With PBEsol+SOC, we obtain for the point defect Pt_Mg in Mg1 O2 [Pa-3] (12.5% Pt substitution) (remark: doubtful: the cells may differ in a second way, such as a distortion that only some of them made, so their differences needn't come from the stated change) a computed largest spacing between adjacent energy levels near the Fermi level of 0.928 eV and a computed HOMO-LUMO energy gap ΔEHL of 0.838 eV. As measured, Mg1 O2 (Pa-3) has an optical gap of 4.41 eV (nanostructure, UV-Vis absorption). Calculations on the (110) surface of Rb2VF2Cl4 [C2/m] (22.4 Å film) with GGA-PBEsol yield an ionization potential (IP) of 5.48 eV.